Calculated properties

When WAsBr [P-6m2] (at 2 GPa) is calculated with rev-vdW-DF2, the unit-cell parameter a is 3.128 Å, the lattice constant c is 13.59 Å, the volumetric mass density is 9.770 g cm⁻³, the mean nearest-neighbor separation is 2.631 Å, the shortest center-to-vertex distance in the W coordination polyhedron is 2.602 Å and the maximum first-shell bond length around tungsten is 2.659 Å.
We ran GLLB-SC on CdZn2O3 [Cm] (-1.5% uniaxial strain along [100]) and found that its theoretical bandgap energy is 1.53 eV.
When SnPtS4 [P3m1] is calculated with PBE0, the theoretical bandgap energy is 2.06 eV.
When Sr2ZrRuO6 [I4/m] (+1.6% uniaxial strain parallel to [001]) is calculated with DFT-PBEsol, the magnetic moment is 0.20 μB/atom.
We ran DFT-PBE on Ga3Al3P5As [Pmm2] and found that its unit-cell parameter a is 3.924 Å, its cell parameter along the b axis is 11.77 Å, its lattice constant c is 5.532 Å, its volumetric mass density is 3.378 g cm⁻³, its mean nearest-neighbor separation is 2.390 Å and its shortest center-to-vertex distance in the Al coordination polyhedron is 2.375 Å.
When Bi3Sb2Te5 [R-3m] is calculated with revPBE, the theoretical bandgap energy is 0.00 eV.
When Al2TaNbO8 [Immm] is calculated with DFT-PBEsol, the E_form is -2.93 eV/atom.
When Cu2ZrWO6 [R-3] is calculated with DFT-PBEsol, the unit-cell parameter a is 5.198 Å, the lattice constant c is 14.29 Å, the volumetric mass density is 7.423 g cm⁻³ and the mean nearest-neighbor separation is 1.960 Å.
We ran GW (G₀W₀@PBE) on ordered MoS0.5SeTe0.5 [P3m1] ((0001) biaxial strain, ε = -0.75%) (remark: doubtful) and found that its theoretical lowest direct bandgap is 1.667 eV.
We ran DFT-PBEsol on galena (PbS) [Fm-3m] (remark: without LO-TO splitting) and found that its maximum zone-center phonon frequency (no LO-TO splitting) is 77 cm^-1. Measurements on it find a highest zone-centre phonon of 65 cm⁻¹ (at 300 K).
When ordered Cd0.75Hg0.25S [P3m1] (-2% uniaxial strain parallel to [11-20]) is calculated with DFT-PBEsol, the harmonic mean of the directional hole effective masses is 0.203 m₀, the E_strained − E_unstrained is 1.657 meV/atom and the uniaxial stress (+ tensile, − compressive) is -0.977 GPa.
We ran PET-OMat-S (machine-learned potential) on WRuSi [P-62m] (remark: without LO-TO splitting) and found that its maximum zone-center phonon frequency (no LO-TO splitting) is 428 cm^-1.
When W6FeNi [Pm-3] is calculated with DFT-PBEsol, the D(E) averaged from about 0.2 eV below to about 0.2 eV above EF is 0.931 states/eV per atom, the spin polarization around the Fermi energy is 7.19 % and the highest spin magnetic moment among all atomic sites is 1.712 μB.
When a two-dimensional (2D) nanosheet of ordered W0.5Mo0.5Te2 (strained -1% along both in-plane axes) is calculated with PBE0@PBE, the theoretical bandgap energy is 2.33 eV.
We ran MACE-MPA-0 (machine-learned potential) on Li5ZrNAs2 [P4/mmm] and found that its softest optical mode frequency at q = 0 (negative if unstable) is -131.4 cm^-1.
We ran DFT-r2SCAN on CaHg3 [Pm-3m] and found that its volumetric mass density is 10.55 g cm⁻³, its mean nearest-neighbor separation is 3.293 Å, its unit-cell parameter a is 4.657 Å and its mean bond length between the Ca site and its 12 nearest neighbours is 3.293 Å.
We ran DFT-PBE on YAlO3 [R3] and found that its electron effective mass is 0.60 m₀.
We ran MACE-MPA-0 (machine-learned potential) on NbRuSi [F-43m] and found that its bulk modulus B0 is 242 GPa.
We ran PBE+U on CuVO2F2 [P2_1/c] and found that its magnetic moment is 0.00 μB/atom.
When WHf2SiO8 [Pm] is calculated with vdW-DF-C09, the atomic volume is 11.0 Å^3/atom.
We ran DFT (LDA) on Li2CdSnGe2 [R3m] (remark: doubtful: it includes the strain energy of another functional's geometry) and found that its E_form is -0.22 eV/atom.
We ran rSCAN on Ni3Cu3Sn2 [Amm2] and found that its D(E) averaged from about 0.2 eV below to about 0.2 eV above EF is 0.516 states/eV per atom.
We ran DFT-PBE on Ba3HfTi2O9 [Cmmm] (uniaxially strained by +2% along [100], zero transverse strain) and found that its mean nearest-neighbor separation is 2.189 Å, its shortest center-to-vertex distance in the Hf coordination polyhedron is 2.054 Å and its maximum first-shell bond length around hafnium is 2.126 Å.
When CrNbN2 [P4/mmm] (-0.8% uniaxial strain parallel to [001]) is calculated with MACE-MPA-0 (machine-learned potential), the atomic volume is 10.0 Å^3/atom.